- Zr2GeSiTe2 (P-4m2): r2SCAN meta-GGA Drude plasma frequency 3.4 eV, vF,rms 0.70 ×10⁶ m/s, N(EF) for both spins 0.22 per eV per atom, electron–phonon coupling constant λ 0.19, transport EPC parameter 0.21, λtr-weighted median phonon energy 24 meV
- AgCuIn2S4 (I-4): r2SCAN+SOC (remark: The undoped crystal's own electrons and holes change the coefficient by 10 μV/K or more up to 10¹⁹ per cm³ at 600 K and up to 10¹⁹ at 900 K, and the second set's often at heavier doping and lower temperature too. Those values, of which some even have their sign reversed, hang on the gap, and on giving electrons and holes the same relaxation time. r2SCAN usually makes a gap too narrow. HSE06 gives these bands a gap of 1.26 eV) intrinsic conductivity normalised by the relaxation time τ at 300 K 0.00037 ×10¹⁸ per Ω m s, intrinsic conductivity normalised by the relaxation time τ at 600 K 0.077 ×10¹⁸ per Ω m s, intrinsic conductivity normalised by the relaxation time τ at 900 K 0.57 ×10¹⁸ per Ω m s
- orthorhombic CMo2: r2SCAN meta-GGA wavenumber shift per unit pressure of the highest-lying mode 3.2 cm-1/GPa, mode Grüneisen parameter γ of the highest optical phonon 1.41, γ_min for phonon modes with ω ≥ 50 cm-1 0.9, incompressibility 307 GPa [experiment: bulk modulus 307 GPa (by high-pressure x-ray diffraction)]
- D024 HfPd3: r2SCAN+SOC (remark: The undoped crystal's own electrons and holes change the coefficient by 10 μV/K or more up to 10²¹ per cm³ at 300 K, up to 10²¹ at 600 K and up to 10²¹ at 900 K, and the second set's often at heavier doping and lower temperature too. Those values hang on the overlap, and on giving electrons and holes the same relaxation time. HSE06 gives these bands no gap) intrinsic carrier concentration ni at T = 300 K 1.3e+21 cm⁻³, intrinsic carrier concentration ni at T = 600 K 1.3e+21 cm⁻³, intrinsic carrier concentration ni at T = 900 K 1.4e+21 cm⁻³